As4S5 (P21/m): calculated and measured properties

Density: experiment: 3.41 g/cm³ (uzonite, from X-ray cell); 3.385 g/cm³ (uzonite) | calculated: r²SCAN+D3(BJ) 3.362 g/cm³; r²SCAN+rVV10 3.36 g/cm³; r²SCAN+D4 3.32 g/cm³; HSE06+D3 3.58 g/cm³; rVV10 3.335 g/cm³
Volume: experiment: 25.16 Å³/atom (diffraction) | calculated: rVV10 25.45 Å³/atom; r²SCAN+D3(BJ) 25.25 Å³/atom; optPBE-vdW 26.81 Å³/atom; rev-vdW-DF2 24.64 Å³/atom; r²SCAN+rVV10 25.25 Å³/atom; MACE-MPA-0+D3(BJ) (machine-learned potential) 25.3 Å³/atom; PET-OMat-S+D3(BJ) (machine-learned potential) 24.35 Å³/atom; PET-MAD-S 1.6+D3(BJ) (machine-learned potential) 25.26 Å³/atom; HSE06+D3 23.68 Å³/atom; r²SCAN+D4 25.57 Å³/atom; HSE06+D3(BJ) 23.62 Å³/atom